Computed values

1. PtZr3 (space group Cmcm, orthorhombic): PBEsol mass density 9.477 g cm⁻³, mean nearest-neighbour distance 2.730 Å, cell length a 3.294 Å, unit-cell edge length b 10.60 Å, unit-cell edge length c 9.413 Å, mean first-shell distance ⟨R⟩ for the Zr site 3.098 Å
2. Al2Co (space group Fm-3m, cubic): PBEsol mass density 4.231 g cm⁻³, mean nearest-neighbour distance 2.432 Å, cell length a 5.617 Å, average nearest-neighbor distance at the 8-coordinate Co site 2.432 Å
3. AgLaO2 (space group R-3m): r²SCAN mass density 5.973 g cm⁻³, mean nearest-neighbour distance 2.137 Å, cell length a 3.814 Å, unit-cell edge length c 18.45 Å, average nearest-neighbor distance at the 6-coordinate La site 2.434 Å
4. LaSb2 (lanthanum diantimonide) (space group Cmmm, orthorhombic): PBEsol mass density 7.446 g cm⁻³, mean nearest-neighbour distance 3.180 Å, cell length a 4.507 Å, unit-cell edge length b 16.70 Å, unit-cell edge length c 4.533 Å, mean first-shell distance ⟨R⟩ for the Sb site 3.395 Å
5. O9Pb3SrTa2 (space group P-3m1, trigonal): HSE06 mass density 8.548 g cm⁻³, mean nearest-neighbour distance 2.118 Å, cell length a 5.822 Å, unit-cell edge length c 8.041 Å
6. Ca2Rh (space group Pnma, orthorhombic): r²SCAN mass density 4.053 g cm⁻³, mean nearest-neighbour distance 2.942 Å, cell length a 7.529 Å, unit-cell edge length b 4.385 Å, unit-cell edge length c 9.087 Å, minimum distance from Rh to any other atom 2.880 Å
7. S3Sn4Te (space group C2/m, monoclinic): r²SCAN mass density 5.497 g cm⁻³, mean nearest-neighbour distance 2.864 Å, cell length a 14.13 Å, unit-cell edge length b 4.202 Å, unit-cell edge length c 7.187 Å, interaxial angle β in the conventional cell 98.48 degrees
8. As2In3P (space group P4/mmm, tetragonal): r²SCAN mass density 6.392 g cm⁻³, mean nearest-neighbour distance 2.852 Å, cell length a 3.725 Å, unit-cell edge length c 9.836 Å, average nearest-neighbor distance at the 13-coordinate As site 3.284 Å
9. Al6AsN5 (space group Cm, monoclinic): r²SCAN mass density 3.544 g cm⁻³, mean nearest-neighbour distance 1.933 Å, cell length a 5.586 Å, unit-cell edge length b 9.760 Å, unit-cell edge length c 5.566 Å, interaxial angle β in the conventional cell 108.6 degrees
10. AlHgSbSe (space group R3m, rhombohedral): PBEsol mass density 6.136 g cm⁻³, mean nearest-neighbour distance 2.549 Å, cell length a 4.360 Å, unit-cell edge length c 21.12 Å, average nearest-neighbor distance at the 4-coordinate Hg site 2.729 Å
11. Y3LuSc2O9 (space group P3m1): HSE06 mass density 5.961 g cm⁻³, mean nearest-neighbour distance 2.205 Å, cell length a 3.555 Å, unit-cell edge length c 17.19 Å, average nearest-neighbor distance at the 7-coordinate Y site 2.343 Å
12. Ba2CrO6U (space group Fm-3m, cubic): PBEsol mass density 7.845 g cm⁻³, mean nearest-neighbour distance 2.184 Å, cell length a 8.240 Å, average nearest-neighbor distance at the 4-coordinate Cr site 1.982 Å; vs observed: a = 8.297 Å (experimental value quoted from Galasso)
13. ErNaO2 (space group I4_1/amd, tetragonal): PBEsol mass density 7.023 g cm⁻³, mean nearest-neighbour distance 2.256 Å, cell length a 4.559 Å, unit-cell edge length c 10.12 Å, average nearest-neighbor distance at the 6-coordinate Er site 2.279 Å
14. Ni2Si3V (space group Fmmm, orthorhombic): r²SCAN mass density 5.251 g cm⁻³, mean nearest-neighbour distance 2.336 Å, cell length a 7.550 Å, unit-cell edge length b 7.777 Å, unit-cell edge length c 10.88 Å
15. NaBiS2 (sodium bismuth sulfide) (space group Pm, monoclinic): HSE06 mass density 5.089 g cm⁻³, mean nearest-neighbour distance 2.743 Å
16. Cd2PbSe4Zn (space group Cm, monoclinic): HSE06 mass density 5.702 g cm⁻³, mean nearest-neighbour distance 2.588 Å, cell length a 14.56 Å, unit-cell edge length b 8.556 Å, unit-cell edge length c 10.15 Å, interaxial angle β in the conventional cell 131.5 degrees
17. SnCd2STe2 (space group C2/m): r²SCAN mass density 6.470 g cm⁻³, mean nearest-neighbour distance 2.876 Å, cell length a 7.351 Å, unit-cell edge length b 12.76 Å, unit-cell edge length c 7.346 Å, interaxial angle β in the conventional cell 109.9 degrees
18. NiSi2Ti (space group Pmn2_1, orthorhombic): r²SCAN mass density 5.267 g cm⁻³, mean nearest-neighbour distance 2.404 Å, cell length a 3.771 Å, unit-cell edge length b 5.491 Å, unit-cell edge length c 4.956 Å, average nearest-neighbor distance at the 10-coordinate Ti site 2.699 Å
19. SnW2Se8 (space group P-3m1): r2SCAN+D3(BJ) mass density 5.751 g cm⁻³, mean nearest-neighbour distance 2.362 Å, cell length a 7.922 Å, unit-cell edge length c 5.940 Å, mean first-shell distance ⟨R⟩ for the Se site 2.576 Å
20. S2Se5TeW4 (space group P3m1, trigonal): rev-vdW-DF2 mass density 8.941 g cm⁻³, mean nearest-neighbour distance 2.532 Å, cell length a 3.295 Å, average nearest-neighbor distance at the 6-coordinate W site 2.540 Å
21. Au2FeIn2 (space group P-3m1, trigonal): r²SCAN mass density 11.15 g cm⁻³, mean nearest-neighbour distance 2.774 Å, cell length a 4.519 Å, unit-cell edge length c 5.724 Å, average nearest-neighbor distance at the 6-coordinate Fe site 2.790 Å
22. BiLaO2Y (space group P4/mmm, tetragonal): PBEsol mass density 7.343 g cm⁻³, mean nearest-neighbour distance 2.522 Å, cell length a 3.926 Å, unit-cell edge length c 13.76 Å, average nearest-neighbor distance at the 4-coordinate Y site 2.229 Å
23. ScCu3AlO6 (space group R3m): PBEsol mass density 4.972 g cm⁻³, mean nearest-neighbour distance 1.924 Å, cell length a 3.187 Å, unit-cell edge length c 40.84 Å, average nearest-neighbor distance at the 4-coordinate Cu site 1.949 Å
24. Ba2FeTaO6 (space group P4/mmm), P4/mmm order with 67% unlike pairs: r²SCAN (remark: not the ground state) mass density 7.485 g cm⁻³, mean nearest-neighbour distance 2.172 Å, cell length a 5.770 Å, unit-cell edge length c 4.047 Å